- monoclinic HfO₂, -3% equibiaxial strain in (100): HSE06@PBE computed band-gap energy 5.81 eV [lab value: unstrained HfO2 (monoclinic, P21/c): band gap 5.7 eV]
- CsInCl₂ [Cmcm]: HSE06 computed band-gap energy 2.68 eV
- CuPt-ordered InGaP2 [R3m], -2% biaxial strain in the (0001) plane: HSE06@PBE computed band-gap energy 1.37 eV [lab value: unstrained InGaP2 (CuPt-ordered, R3m): band gap 1.8 eV (298 K, approximate, spontaneously ordered sample)]
- ScNbO₄ [P4̄m2]: GW (G₀W₀@PBE) computed band-gap energy 3.01 eV [lab value: ScNbO4 (P2/c): optical gap 4.8 eV (from a fit with excitons, not a Tauc plot, at room temperature, by diffuse reflectance, on a powder)]
- SnSi₆C₇ [R3m]: GFN1-xTB (tight binding) computed band-gap energy 1.83 eV
- LaYGa₂O₆ [P4/mmm]: HSE06@PBE computed band-gap energy 4.74 eV
- HfGeO₄ [Cmmm], constrained to the HfSnO₄ lattice: HSE06@PBE computed band-gap energy 2.22 eV
- anti-Ruddlesden-Popper Na₄OI₂: HSE06@PBE computed band-gap energy 3.88 eV
- HfZrMo₂N₄ [Pmm2], +2% equibiaxial strain in (001): r²SCAN computed band-gap energy 0.00 eV
- Sc₃AlN₄ [P4/mmm]: LDA computed band-gap energy 0.00 eV
- Ag3AuCl4 [P-43m]: B3LYP computed band-gap energy 2.04 eV
- Hf2GeSiO8 [I-4m2], on the lattice of Hf2SnSiO8: HSEsol computed band-gap energy 6.02 eV
- Pb4SnTe5 [R-3m]: r²SCAN computed band-gap energy 0.76 eV [lab value: Pb0.8Sn0.2Te (alloy, Fm-3m): band gap 0.21 eV (300 K, p-type, near-surface region, from extrapolation of capacitance curve, electrolyte capacitance-voltage)]
- Janus SnSSe [P3m1]: GW (G₀W₀@PBE) computed band-gap energy 1.29 eV [lab value: SnSSe (alloy, P-3m1): band gap 1.59 eV (nanostructure, diffuse reflectance)]
- PbO, sheet, uniaxially strained by +2% along a shortest lattice vector, transverse dimensions unchanged: PBE0@PBE computed band-gap energy 4.50 eV
- GaAlO₃ [Cm], +1.5% equibiaxial strain in (001): PBE computed band-gap energy 3.06 eV [lab value: GaAlO3 (alloy, R-3c): band gap 6.45 eV (film, XPS energy-loss onset)]
- Al3GaSb4 [P-43m]: PBE computed band-gap energy 0.40 eV
- In2GaAlP4 [Cm], on the lattice of In2GaAlAs4: PBE computed band-gap energy 0.40 eV [lab value: unstrained Al0.25Ga0.25In0.5P (alloy, F-43m): band gap 2.25 eV (disordered alloy, at direct-indirect crossover composition)]
- LaAlO₃ [P3m1]: HSE03 computed band-gap energy 3.61 eV [lab value: LaAlO3 (R-3c): band gap 5.6 eV (single crystal, optical measurement)]
- Li₂TaNbO₆ [Amm2]: PBE0@PBE computed band-gap energy 6.13 eV
- Pb₂AsI [Amm2], at 1 GPa: HSE06@PBE computed band-gap energy 0.47 eV
- zinc-blende HgTe: PBE0 computed band-gap energy 0.00 eV [lab value: band gap 0 eV (a semimetal, at an unstated temperature)]
- WP [F4̄3m]: TPSS computed band-gap energy 0.00 eV [lab value: WP (B31, Pnma): band gap 0 eV (a metal, no gap)]
- W2MoS3Se3, sheet, +3.6% uniaxial strain in its plane, at right angles to a shortest lattice vector: HSE06@PBE computed band-gap energy 1.93 eV